Simulation summary

rhombohedral Sn3Si5C6Ge2 (R3m) was studied in v2-sregTM, where its density of states within about 0.4 eV of the Fermi energy equals 0.133 states/eV per atom. Sb substituting for Zn in ZnGeH6 (R-3) (1 in 4) was studied in r2SCAN, where its density of states within about 0.4 eV of the Fermi energy equals 0.110 states/eV per atom. Within r2SCAN, tetragonal Sc2HfP2 (P4/mbm) is found to have a density of states within about 0.4 eV of the Fermi energy of 0.642 states/eV per atom. Within PBEsol, NiPt (C2/m) (remark: doubtful: it relaxed to a cell whose proportions differ from the given one's by over 8%) is found to have a density of states within about 0.4 eV of the Fermi energy of 1.494 states/eV per atom, a degree of spin polarisation around E_F of -39.00 % and a maximum local spin moment of 0.726 μ_B. Experimentally, Ni0.5Pt0.5 (alloy, Fm-3m) has an ordered moment of 0.28 μB (for Ni, magnetic diffuse neutron scattering). Within PBEsol, a neutral Y-on-Hf antisite defect (Y_Hf) in trigonal Y2HfN3 (P-3m1) (24-atom simulation cell) is found to have a density of states within about 0.4 eV of the Fermi energy of 0.149 states/eV per atom. Within r2SCAN, a neutral Ru vacancy (site 1 of 2) in NbWRu2O8 (Pmmm) (36-atom cell) is found to have a density of states within about 0.4 eV of the Fermi energy of 0.516 states/eV per atom. tetragonal Fe4Co3Pd (I4/mmm) was studied in LDA, where its density of states within about 0.4 eV of the Fermi energy equals 1.055 states/eV per atom, its degree of spin polarisation around E_F equals -50.45 % and its maximum local spin moment equals 2.646 μ_B. A neutral Rh-site vacancy (V_Rh) in cubic MgLaRh4 (F-43m) (24-atom simulation cell) was studied in HSE06, where its density of states within about 0.4 eV of the Fermi energy equals 0.626 states/eV per atom. Within r2SCAN, tetragonal V16CdIr15 (I4/mmm) is found to have a density of states within about 0.4 eV of the Fermi energy of 0.883 states/eV per atom. C49 ZrSi2 was studied in rMS-RPBEl, where its density of states within about 0.4 eV of the Fermi energy equals 0.241 states/eV per atom. rhombohedral TaWS2Se2 (R3m) was studied in BEEF-vdW, where its density of states within about 0.4 eV of the Fermi energy equals 0.365 states/eV per atom. Within r2SCAN, a Ni-on-Cu substitution (Ni_Cu) in rhombohedral Ti2Ta2Ru3Cu (R3m) (sublattice concentration 1/4) is found to have a density of states within about 0.4 eV of the Fermi energy of 0.618 states/eV per atom. Within HSE06, tetragonal HfMn4As2 (P42/mnm) is found to have a density of states within about 0.4 eV of the Fermi energy of 0.439 states/eV per atom, a degree of spin polarisation around E_F of -26.43 % and a maximum local spin moment of 3.298 μ_B. Within r2SCAN, neutral interstitial He (He_i) in tetragonal NiAu4Ag (P4/mmm) (24-atom simulation cell) is found to have a density of states within about 0.4 eV of the Fermi energy of 0.568 states/eV per atom. Ta3Nb5N6 (Amm2) was studied in HSE06, where its density of states within about 0.4 eV of the Fermi energy equals 0.285 states/eV per atom and its mixing energy relative to Nb4N3 and Ta4N3 in the I4/mmm structure equals 1.471 meV atom⁻¹. Within HSE06, tetragonal CaTi2Ga4 (I4/mmm) is found to have a density of states within about 0.4 eV of the Fermi energy of 0.559 states/eV per atom, a VRH shear modulus G of 52.43 GPa, an aggregate Young's modulus Y (VRH) of 131.4 GPa, a C11 of 148.1 GPa, a C12 of 63.86 GPa and a C13 of 64.64 GPa. rhombohedral AuBi2Sb (R-3m) was studied in optB86b-vdW, where its density of states within about 0.4 eV of the Fermi energy equals 0.470 states/eV per atom. Within HSE12s, F substituting for S in 2H-NbS2 (P63/mmc) (1 in 16) (remark: doubtful: the cells may differ in a second way, such as a distortion that only some of them made, so their differences needn't come from the stated change) is found to have a density of states within about 0.4 eV of the Fermi energy of 0.465 states/eV per atom. Within HISS, a neutral Nb vacancy in NbCoNiAl (F-43m) (32-atom cell) is found to have a density of states within about 0.4 eV of the Fermi energy of 0.249 states/eV per atom, a degree of spin polarisation around E_F of -6.46 %, a net magnetic moment of the simulation cell (spin only) of 16.37 μ_B and a maximum local spin moment of 1.731 μ_B. Within r2SCAN, a Ge-on-Bi substitution (Ge_Bi) in rhombohedral LaYBi2 (R-3m) (sublattice concentration 1/14) is found to have a density of states within about 0.4 eV of the Fermi energy of 0.239 states/eV per atom. A neutral Ca-site vacancy (V_Ca) in orthorhombic Sr2CaGa2Ge2 (Immm) (35-atom simulation cell) was studied in HSE06, where its density of states within about 0.4 eV of the Fermi energy equals 0.204 states/eV per atom. tetragonal Ru4GeSi3 (P4/mmm) was studied in HSE06, where its density of states within about 0.4 eV of the Fermi energy equals 0.105 states/eV per atom. Within r2SCAN+D3(BJ)-ATM, a neutral Ba-site vacancy (V_Ba) (site 1 of 3) in monoclinic Ba5LaO6 (C2/m) (36-atom simulation cell) is found to have a density of states within about 0.4 eV of the Fermi energy of 0.125 states/eV per atom. Within r2SCAN, Hf substituting for Y (8-fold site) in Y10Ga3As3 (P-62m) (5% Hf) is found to have a density of states within about 0.4 eV of the Fermi energy of 0.629 states/eV per atom.